Task: estimate the r2SCAN result for ScNi₆B₄ [I4̄2m, tetragonal].
Answer: plasma frequency 2.53 eV, rms Fermi velocity 2.25 ×10⁵ m/s, resistivity times mean free path 19.4 ×10⁻¹⁶ Ω m², lowest plasma frequency 1.77 eV, highest plasma frequency 2.84 eV and resistivity times mean free path along best axis 15.7 ×10⁻¹⁶ Ω m²

Task: estimate the r2SCAN result for BaPdSeO6 [P312].
Answer: elastic constant (C11) 209 GPa, elastic constant (C12) 102 GPa, elastic constant (C13) 60.3 GPa, elastic constant (C33) 143 GPa, elastic constant (C44) 37.8 GPa and elastic constant (C15) -15.8 GPa

Q: What does r2SCAN+rVV10 give for Tl₃UBr₂Cl₆ [C2/m, monoclinic]?
A: The electron density of states mass is 7.5 m_e, the effective density of conduction states at 300 K is 5.1e+20 per cm³, the distance to the next conduction band of its spin is 0.00 eV, the distance to the conduction bottom of the other spin is 0.27 eV, the hole mass is 1.8 m_e and the hole density of states mass is 2.3 m_e.

Task: estimate the HSE06 result for Co₂FeF₆ [C2/m, monoclinic].
Answer: calculated least direct gap 3.62 eV

Experiment gives ScCrO3 (Pnma) a Néel temperature of 73 K (by magnetic susceptibility and heat capacity).
Task: estimate the r2SCAN+U result for ScCrO3 [Pnma].
Answer: Neel temperature 49 K, mean field temperature 70 K, Curie Weiss temperature -47 K, magnon bandwidth 14 meV, fastest magnon speed 3.9 km/s and slowest magnon speed 2.8 km/s

Task: estimate the r2SCAN result for Ni₅Pd₂Pt₅ [C2/m, monoclinic].
Answer: site moments (Pd) 0.31 μB

Q: What does r2SCAN+rVV10 give for NiP₂Se₆ [C2, monoclinic]?
A: The volume is 23.4 Å³ per atom.

Q: What does r2SCAN give for La₃Mg₅ [Cmmm, orthorhombic]?
A: The reflectance (450 nm) is 53 %, the reflectance (550 nm) is 58 %, the reflectance (633 nm) is 60 % and the reflectance (650 nm) is 60 %.

Q: What does r2SCAN shifted to the HSE06 gap give for Tl₂BaTiF₈ [P2/m, monoclinic]?
A: The refractive index at long wavelengths is 1.70, the electronic permittivity is 2.89, the refractive index at 589 nm is 1.73, the birefringence at long wavelengths is 0.064, the birefringence at 589 nm is 0.072 and the Abbe number is 29.

Q: What does r2SCAN give for Sr₃Ir₄Zn₄ [I4̄3m, cubic]?
A: The plasma frequency is 0.88 eV, the rms Fermi velocity is 3.19 ×10⁵ m/s and the resistivity times mean free path is 206 ×10⁻¹⁶ Ω m².

Task: estimate the r2SCAN result for HfFe₄P₂ [P4₂/mnm, tetragonal].
Answer: mean Bader basin volume (Hf) 13.1 Å³, mean Bader basin volume (Fe) 10.9 Å³ and mean Bader basin volume (P) 16.0 Å³

Task: estimate the r2SCAN result for BeV₂O₆ [C2/c, monoclinic].
Answer: mean Bader basin volume (Be) 1.4 Å³, mean Bader basin volume (V) 7.8 Å³ and mean Bader basin volume (O) 19.4 Å³